Crystal, Space group, Case, Functional, Remark, Result, expt.
Mg₃MnTe₄, Pnma, -, r2SCAN+rVV10, -, magnetic moment per atom 0.00 μ_B/atom, -
Li₃ZnInGe₂, R3m, -, r2SCAN+rVV10, -, average volume per atom 16.9 Å³ per atom, -
ilmenite-type MnVO₃, P1̄, start: r²SCAN, spin-polarised G0W0 from r2SCAN, -, energy separation from the CBM up to the lowest empty d state in one-shot GW on r2SCAN 0.00 eV, -
CoPt₃Sn₂Se₁₂, P2, -, r2SCAN+rVV10, -, magnetic moment per atom 0.00 μ_B/atom, -
HBO2, P212121, -, r2SCAN, -, ΔE_f -1.97 eV per atom, "HBO2 (phase not stated): formation enthalpy -794.25 kJ/mol, or -2.058 eV/atom (298.15 K)"
corundum-type gallia, -, -, PBE, -, shear modulus G 86.7 GPa; Young's modulus E 227 GPa, "Ga2O3 (R-3c): Young's modulus 283.4 GPa (film, (0001) face, nanoindentation); Ga2O3 (β, C2/m): shear modulus 88 GPa (single crystal)"
CsAlGe3O8, P-1, -, r2SCAN, -, magnetic moment per atom 0.00 μ_B/atom, -
YPd₂Tl, Fm3̄m, -, r2SCAN, -, ΔE_f -0.69 eV per atom, -
RbKNa4P2, P4/mmm, -, HSE06, -, calculated min. direct gap 1.65 eV, -
LiNdS₂, R3̄m, -, HSE06, 4f levels left out, calculated VBM–CBM gap 2.47 eV, -
ScFe₂B₂, I4/mmm, treated as non-magnetic, r2SCAN, -, bulk elastic modulus 193 GPa, -
MnCr₂O₆, P4₂/mnm, -, HSE06, -, bandgap calculated with the HSE06 hybrid functional 0.72 eV, -
Pd₃Ge, I4̄, -, r2SCAN, -, magnetic moment per atom 0.00 μ_B/atom, -
CsRbCa₂F₆, Fm3̄m, -, r2SCAN0, -, ΔE_f -3.79 eV per atom, -
Cs₂RbAuGe₄, Pmmn, -, r2SCAN+rVV10, -, ρ_calc 5.02 g/cc; cohesive energy per atom 3.13 eV per atom, -
InTe, Fm-3m, -, r2SCAN+rVV10, -, ΔE_f -0.39 eV per atom, InTe (I4/mcm): formation enthalpy -17.2 kcal/mol (298 K)